Computed values

crystal; symmetry; system; functional; V/N [A^3/atom]; measured
NaLi7O4; Cm; -0.5% biaxial strain in the (010) plane; PBE; 9.4; -
W3MoSi8; P2/m; -1.2% biaxial strain in the (010) plane; PBEsol; 13.1; -
MgAl; P2/m; -; SevenNet-0 (machine-learned potential); 19.7; -
CoNiO2; P2/m; -; PBE; 9.3; -
CdZn2S2Te; P3m1; -; PET-OMat-S (machine-learned potential); 25.1; -
BaAu5; P6/mmm; -; LDA; 20.8; volume 21.23 Å³/atom (diffraction)
HfZr3WC5; R3m; uniaxially strained by -1.5% along [11-20]; PBEsol; 11.9; -
Cu3Au-type NbIr3; -; -; PBEsol; 14.6; volume 14.75 Å³/atom (diffraction)
BaSrTi2O6; P4/mmm; -; PBEsol; 12.2; -
NaLaTi2O6; P4/mmm; +0.8% uniaxial strain along [110]; PBEsol; 11.6; -
ordered ZnIn0.5Al1.5; Fmm2; -; PBEsol; 17.5; -
LiZn4PBi2; P4/mmm; at a pressure of 1.5 GPa; PBEsol; 25.4; -
Sn; Pm-3m; -; SCAN; 28.4; Sn (I41/amd): volume 27.05 Å³/atom (diffraction)
Co3S4; Fd-3m; -; PBEsol; 13.7; volume 14.84 Å³/atom (diffraction)
fluorite-type PbF2; -; -; BLYP; 18.2; volume 17.38 Å³/atom (diffraction)
GaAlBN3; P3m1; at a pressure of 7.5 GPa; PBEsol; 9.0; -